HSE06 run on K2AgSb (space group Cmcm), -0.75% strain applied along the [100] axis finished: cell volume per atom = 34.8 Å³/atom; vs expt.: unstrained K2AgSb (C2221): volume = 33.97 Å³/atom (diffraction)